DFT results

orthorhombic SnGeS2 in Pmc21
functional: r2SCAN
mean atomic volume: 23.6 Å3/atom

orthorhombic SrSi6N8 in Imm2
functional: r2SCAN
mean atomic volume: 11.7 Å3/atom
experiment: volume 11.64 Å³/atom (diffraction)

hexagonal MoN2 in P-6m2
functional: r²SCANh
mean atomic volume: 9.3 Å3/atom

tetragonal YNi2Si2 in I4/mmm
functional: r2SCAN
mean atomic volume: 14.8 Å3/atom
experiment: volume 14.97 Å³/atom (diffraction)

CsTmHgS3 in Cmcm
functional: r²SCAN+rVV10
mean atomic volume: 27.4 Å3/atom

GeVTe6 in C2/m
functional: r2SCAN
mean atomic volume: 31.1 Å3/atom

LiMgAu in P3m1
functional: r2SCAN
mean atomic volume: 16.8 Å3/atom

hexagonal CsScS2 in P63/mmc
functional: r2SCAN
mean atomic volume: 25.9 Å3/atom

orthorhombic La5In2Bi2 in Cmce
functional: r2SCAN
mean atomic volume: 34.8 Å3/atom

zinc-blende InAs in F-43m
functional: r²SCANh
mean atomic volume: 28.2 Å3/atom
experiment: volume 27.79 Å³/atom (diffraction)

rhombohedral MgGa2Te2S2 in R-3m
functional: HSE06+D3
mean atomic volume: 24.7 Å3/atom

monoclinic Cd2Zn3S5 in C2
functional: r²SCAN+rVV10
mean atomic volume: 21.4 Å3/atom

orthorhombic Sr2LaGaO5 in Fmmm
functional: HSE06
mean atomic volume: 14.6 Å3/atom

tetragonal LiZnPS4 in I-4
functional: r2SCAN
mean atomic volume: 20.2 Å3/atom
experiment: volume 20.96 Å³/atom (diffraction)

triclinic LaGd7Ni8O16 in P-1
functional: HSE06
mean atomic volume: 16.3 Å3/atom

orthorhombic Hf3CuN in Cmcm
functional: r2SCAN
mean atomic volume: 15.8 Å3/atom

rhombohedral TiCrC2 in R-3m
functional: r2SCAN
mean atomic volume: 9.4 Å3/atom

monoclinic Ti8Nb2Os in C2/m
functional: r2SCAN
mean atomic volume: 16.9 Å3/atom

La2Ni21B6 in Fm-3m
functional: r2SCAN
mean atomic volume: 10.5 Å3/atom

Pt, spin-unpolarized
functional: r²SCAN+rVV10
mean atomic volume: 15.1 Å3/atom
experiment: Pt (Fm-3m): volume 15.09 Å³/atom (diffraction)

tetragonal ScU4N5 in I4/mmm
functional: r2SCAN
mean atomic volume: 14.1 Å3/atom

hexagonal Ti6GaGe in P-6m2
functional: r2SCAN
mean atomic volume: 16.0 Å3/atom

hexagonal NaFe6Ge6 in P6/mmm
functional: r2SCAN
mean atomic volume: 14.0 Å3/atom

tetragonal HgAs2 in I4122
functional: r²SCAN+D4
mean atomic volume: 25.5 Å3/atom

orthorhombic ScAsSe in Pnma
functional: r2SCAN
mean atomic volume: 19.8 Å3/atom

orthorhombic CaAl2O4 in Cmcm
functional: r2SCAN
mean atomic volume: 9.5 Å3/atom
experiment: CaAl2O4 (P21/c): volume 12.76 Å³/atom (diffraction)

hexagonal TlScS2 in P63/mmc
functional: r2SCAN
mean atomic volume: 23.2 Å3/atom

triclinic K2U3Te4O18 in P-1
functional: HSE06
mean atomic volume: 16.4 Å3/atom

cubic Cu24Ta7NbSe32 in P-43m
functional: r²SCANh
mean atomic volume: 23.0 Å3/atom

monoclinic TiV in P21/m
functional: PBEsol
mean atomic volume: 14.7 Å3/atom

triclinic Y17Zr6MoO36 in P1
functional: r2SCAN
mean atomic volume: 14.4 Å3/atom

tetragonal Mg2AuBS4 in I-42m
functional: HSE06
mean atomic volume: 19.1 Å3/atom